Benchmark for C8H6Cl3NO (Pc)

### Volume
| source | value | notes |
|---|---|---|
| r2SCAN+rVV10 | 11.49 Å³/atom | calculated |
| measured | 12.33 Å³/atom | 293 K, diffraction |